Calculated properties

We ran DSH on W2Ba3O9 (R-3c) and found that its calculated widest gap in the density of states around E_F is 6.528 eV and its calculated occupied-unoccupied gap is 6.528 eV.
We ran GW (G0W0 from r2SCAN) on a molybdenum atom occupying a niobium lattice site in NbTaLi2O6 (P4mm) (1 in 4) and found that its calculated widest gap in the density of states around E_F is 1.687 eV and its calculated occupied-unoccupied gap is 1.529 eV.
When a calcium atom occupying a cadmium lattice site in hexagonal CdS (1 in 18) is calculated with PBEsol, the calculated widest gap in the density of states around E_F is 1.225 eV and the calculated occupied-unoccupied gap is 1.225 eV. As measured, undoped CdS (P63mc) has a band gap of 2.4 eV (295 K).
We ran vdW-DF-cx on Se substituting for Br (site 1 of 3) in CsInBr3 (P-1) (1 in 18) and found that its calculated widest gap in the density of states around E_F is 1.170 eV and its calculated occupied-unoccupied gap is 0.441 eV.
We ran HSE06@PBE on neutral zinc on the magnesium site in Zn2MgS3 (I-4m2) (30-atom cell) and found that its calculated widest gap in the density of states around E_F is 3.495 eV and its calculated occupied-unoccupied gap is 3.495 eV.
We ran HSE06 on neutral silicon on the zinc site in Zn2GeSi2O8 (C2/m) (39-atom cell) and found that its calculated widest gap in the density of states around E_F is 2.764 eV and its calculated occupied-unoccupied gap is 2.232 eV.
When a tin atom occupying a germanium lattice site in GeSi5 (Amm2) (1 in 12) is calculated with HSE06, the calculated widest gap in the density of states around E_F is 0.926 eV and the calculated occupied-unoccupied gap is 0.926 eV.
We ran r²SCAN on an oxygen atom occupying a nitrogen lattice site in beta-CuCNS (P63mc) (1 in 8) and found that its calculated widest gap in the density of states around E_F is 1.456 eV and its calculated occupied-unoccupied gap is 0.000 eV. Experimentally, undoped CuCNS (P63mc) has a band gap of 3.6 eV.
When a tin atom occupying a vanadium lattice site in palmierite-type V2Sr3O8 (12.5% Sn) is calculated with HSE06 (remark: doubtful: the cells may be in different spin or electronic states, so their differences needn't come from the stated change), the calculated widest gap in the density of states around E_F is 4.146 eV. When undoped V2Sr3O8 (R-3m) is measured, the band gap is 3.75 eV (powder, UV-vis diffuse reflectance).
When a lanthanum atom occupying a potassium lattice site in NbKO3 (Pm) (1 in 6) is calculated with rVV10, the calculated widest gap in the density of states around E_F is 1.968 eV and the calculated occupied-unoccupied gap is 0.000 eV.
When Mg3Cd3Se5Te (P3m1) is calculated with HSE06, the calculated widest gap in the density of states around E_F is 1.369 eV and the calculated occupied-unoccupied gap is 1.369 eV.
We ran HISS on a neutral O vacancy in CdTiTeO6 (P312) (27-atom cell) and found that its calculated widest gap in the density of states around E_F is 3.672 eV and its calculated occupied-unoccupied gap is 3.672 eV.